Simulation summary

PBEsol run on InGaAl2P4 (space group P3m1), neutral Li interstitial, 32-atom cell finished: largest host-atom relaxation distance = 0.110 angstrom
SCAN run on SbVS₄ (space group P2/m), free-standing 2D crystal, 2 layers thick (remark: doubtful) finished: density of electronic states g(E) within roughly 0.2 eV on either side of the Fermi level = 0.301 states/eV per atom
PBEsol run on ScAlCO (space group P6₃mc), neutral V_{C}, simulation box of 32 atoms finished: average displacement of first-nearest-neighbor atoms away from the defect site = 0.081 angstrom, largest host-atom relaxation distance = 0.086 angstrom
TPSS run on MgPtTiO4 (space group Imma) (remark: doubtful: the gap is so narrow that the bands may be crossed or inverted) finished: theoretical band-gap energy = 0.14 eV
r²SCAN run on TaNbMo4P6 (space group Cm), Sb substituting for P (site 2 of 3), 1 in 12 finished: substitutional energy = 2.65 eV
PBE0@PBE run on wurtzite aluminum monophosphide, (112̄0) facet, thickness t = 11.7 Å finished: ionization potential = 6.59 eV
r²SCAN run on molybdenum tetraboride (MoB₄) (space group Immm), Cd_{B}, 1 in every 20 substituted (remark: doubtful: it includes the strain energy of another functional's geometry) finished: substitutional energy = 4.11 eV
revPBE run on Sc₃In₂AlN₆ (space group C2/m), (100) facet, thickness t = 4.8 Å (remark: doubtful: it includes the strain energy of another functional's geometry) finished: E_surf = 1.85 J/m2
PBE run on Ge₃Si (space group P3m1), (112̄0) facet, 11.9 Å layer with hydrogen surface passivation (remark: doubtful: it includes the strain energy of another functional's geometry) finished: surface energy referenced to the bulk and molecular H₂ = 0.301 J/m2
PBE run on trigonal tellurium (space group P3₂21), (0001) facet, thickness t = 15.9 Å (remark: doubtful: it includes the strain energy of another functional's geometry) finished: E_surf = 0.44 J/m2
HSE06 run on ilmenite-type zinc metatitanate, (101̄1) facet, thickness t = 8.4 Å finished: electron affinity (EA) = 3.35 eV
r²SCAN run on iridium monosilicide (IrSi), (100)-oriented film, approximately 8 Å thick, with C on the outermost Si sites finished: vacuum work function = 5.25 eV
PBEsol run on InGa₂Al₂Sb₅ (space group R3m), (112̄0) facet, thickness t = 6.6 Å (remark: doubtful) finished: vacuum work function = 4.73 eV
MACE-MPA-0 (machine-learned potential) run on SnGe₂SiO₈ (space group P2), neutral Si_{Ge} (site 1 of 2), 24-atom supercell, elemental reference states finished: formation enthalpy = -2.66 eV
PBE run on MoP (space group P-6m2), (11-20) surface, 8.0 Å film finished: density of electronic states g(E) within roughly 0.2 eV on either side of the Fermi level = 0.884 states/eV per atom
MACE-MPA-0 (machine-learned potential) run on In₅GaP₂As₄ (space group Pm) finished: enthalpy of formation = -0.25 eV per atom
PBEsol run on W₂MoSiGe₅ (space group C2) finished: cell volume per atom = 14.7 A^3/atom
HSE06@PBE run on ZrHfO4 (space group I-4m2), (100) surface, 8.1 Å film finished: theoretical band-gap energy = 5.86 eV
r²SCAN run on massicot (plumbous oxide), free-standing 2D crystal, 2 layers thick finished: theoretical Eg (direct) = 3.021 eV [experimental value: bulk PbO (P4/nmm): smallest direct gap = 2.84 eV (300 K, optical absorption)]
PBEsol run on NbSiC₂ (space group P6₃mc), (101̄0) facet, thickness t = 11.0 Å finished: vacuum work function = 3.48 eV
PBEsol run on Au₆CdZrSe₃S₃ (space group R3) (remark: doubtful: the gap is so narrow that the bands may be inverted) finished: electron effective mass m* = 0.25 mₑ
PBE run on AgCuIn₂S₄ (space group I4̄), neutral V_{Ag}, simulation box of 32 atoms finished: average displacement of first-nearest-neighbor atoms away from the defect site = -0.122 angstrom, largest host-atom relaxation distance = 0.123 angstrom
PBE run on MgZnO₂ (space group P3m1), (112̄0) facet, thickness t = 9.8 Å finished: ionization potential = 5.73 eV
PBE+D3(BJ) run on YCI (space group C2/m), free-standing 2D crystal, 2 layers thick finished: cleavage energy = 0.29 J/m2